Calculated properties

Q: What does PET-MAD-S 1.6 (machine-learned potential) give for ordered Sn0.5Ge0.5As in I-42d, #122 (remark: doubtful: it relaxed to a cell whose proportions differ from the given one's by over 8%; without LO-TO splitting)?
A: The highest zone-center phonon frequency is 252 cm-1.

Task: estimate the WC result for YIn2S3 in P-3m1, #164 (remark: without LO-TO splitting).
Answer: highest zone-center phonon frequency 256 cm-1

Task: estimate the SevenNet-l3i5 (machine-learned potential) result for Y6BiO12 in R-3, #148 (remark: without LO-TO splitting).
Answer: highest zone-center phonon frequency 617 cm-1

Q: What does DFT (r2SCAN) give for δ-tungsten mononitride (under +2.25% shear between [0001] and [1-100]) (remark: without LO-TO splitting)?
A: The highest zone-center phonon frequency is 505 cm-1.

Task: estimate the rVV10 result for C4Te6 in P21/c, #14 (remark: without LO-TO splitting).
Answer: highest zone-center phonon frequency 1379 cm-1

Q: What does hybrid DFT (HSE06) give for Cs2YbCl4 in I4/mmm, #139 (at 3 GPa) (remark: without LO-TO splitting)?
A: The highest zone-center phonon frequency is 293 cm-1.

Task: estimate the SG4 result for Pt6AgSb in Fm-3m, #225 (same cell size and shape as Pt6CuSb) (remark: without LO-TO splitting).
Answer: highest zone-center phonon frequency 219 cm-1

Task: estimate the rVV10 result for TiSnPtS6 in P3m1 (+5.4% shear strain between [1-100] and [11-20]) (remark: doubtful: the cells may differ in a second way, such as a distortion that only some of them made, so their differences needn't come from the stated change; without LO-TO splitting).
Answer: highest zone-center phonon frequency 351 cm-1

Task: estimate the DFT (r2SCAN) result for Ba2Sr2AsSbI2 in P2/m (remark: without LO-TO splitting).
Answer: highest zone-center phonon frequency 142 cm-1

Q: What does rev-vdW-DF2 give for TiNH in F-43m, #216 (remark: without LO-TO splitting)?
A: The highest zone-center phonon frequency is 1125 cm-1.

Q: What does r2SCAN+rVV10 give for tin sesquiselenide (Sn2Se3) in R-3m, #166 (remark: without LO-TO splitting)?
A: The highest zone-center phonon frequency is 217 cm-1.

Q: What does DFT-LDA give for Li3In in Fm-3m (at 3 GPa) (remark: without LO-TO splitting)?
A: The highest zone-center phonon frequency is 410 cm-1.

Q: What does DFT (PBEsol) give for Mg3BN3 in P4/mmm (started as Pmmm) (remark: without LO-TO splitting)?
A: The highest zone-center phonon frequency is 1740 cm-1.

Task: estimate the DFT (r2SCAN) result for ordered Ba0.5Ca0.5As in P-6m2, #187 (remark: without LO-TO splitting).
Answer: highest zone-center phonon frequency 229 cm-1

Q: What does DFT (r2SCAN) give for ZrAl2Si in I4/mmm, #139 (remark: without LO-TO splitting)?
A: The highest zone-center phonon frequency is 338 cm-1.

As measured, CuO (monoclinic tenorite, C2/c) has a highest zone-centre phonon of 633.5 cm⁻¹ (powder, in situ Raman).
Q: What does DFT (PBEsol) give for CuO in F-43m (remark: without LO-TO splitting)?
A: The highest zone-center phonon frequency is 325 cm-1.

Q: What does DFT (PBEsol) give for La4SnSe3 in I4/mmm (remark: without LO-TO splitting)?
A: The highest zone-center phonon frequency is 178 cm-1.

Q: What does MACE-MPA-0 (machine-learned potential) give for YTiCu in P4/nmm, #129 (remark: without LO-TO splitting)?
A: The highest zone-center phonon frequency is 196 cm-1.

Task: estimate the Stillinger-Weber (force field) result for Cd3HgS2Se2 in R3m (remark: without LO-TO splitting).
Answer: highest zone-center phonon frequency 363 cm-1

Q: What does DFT (PBEsol) give for ordered CaAl0.5Ga0.5NbO5 in C2, #5 (remark: without LO-TO splitting)?
A: The highest zone-center phonon frequency is 888 cm-1.

Q: What does r2SCAN+D4 give for LiAu2BiCl6 in R-3, #148 (remark: without LO-TO splitting)?
A: The highest zone-center phonon frequency is 258 cm-1.

Q: What does PET-OMat-S (machine-learned potential) give for CoCuAl2 in P4/mmm, #123 (remark: without LO-TO splitting)?
A: The highest zone-center phonon frequency is 348 cm-1.

Q: What does DFT (r2SCAN) give for Ti4PdHg in P4/mmm, #123 (same cell size and shape as Zr4PdHg) (remark: without LO-TO splitting)?
A: The highest zone-center phonon frequency is 224 cm-1.

Task: estimate the DFT (r2SCAN) result for InAl3Sb2P2 in P3m1 (remark: without LO-TO splitting).
Answer: highest zone-center phonon frequency 437 cm-1

Task: estimate the hybrid DFT (HSE06) result for Ni2CuIn4 in I4/mmm, #139 (remark: without LO-TO splitting).
Answer: highest zone-center phonon frequency 207 cm-1

Task: estimate the DFT (PBEsol) result for B8P3As4Sb in Pm, #6 (remark: without LO-TO splitting).
Answer: highest zone-center phonon frequency 796 cm-1

Task: estimate the SevenNet-0 (machine-learned potential) result for WRh2 in Cmcm (remark: without LO-TO splitting).
Answer: highest zone-center phonon frequency 202 cm-1

Task: estimate the DFT (PBEsol) result for Zr5TaC2N4 in P-6m2, #187 (remark: without LO-TO splitting).
Answer: highest zone-center phonon frequency 691 cm-1

Q: What does DFT (r2SCAN) give for Ba2MgF6 in I4/mmm (remark: without LO-TO splitting)?
A: The highest zone-center phonon frequency is 553 cm-1.

Task: estimate the PBEsol+D4 result for Ca3SeC3 in Cmmm (+0.5% uniaxial strain along [010]) (remark: without LO-TO splitting).
Answer: highest zone-center phonon frequency 1676 cm-1

Task: estimate the PET-OMat-S (machine-learned potential) result for silver copper sulfide (AgCuS) in P63/mmc, #194 (remark: without LO-TO splitting).
Answer: highest zone-center phonon frequency 235 cm-1

Task: estimate the DFT (r2SCAN) result for Ba2ZrPtO6 in Fm-3m, #225 (remark: without LO-TO splitting).
Answer: highest zone-center phonon frequency 782 cm-1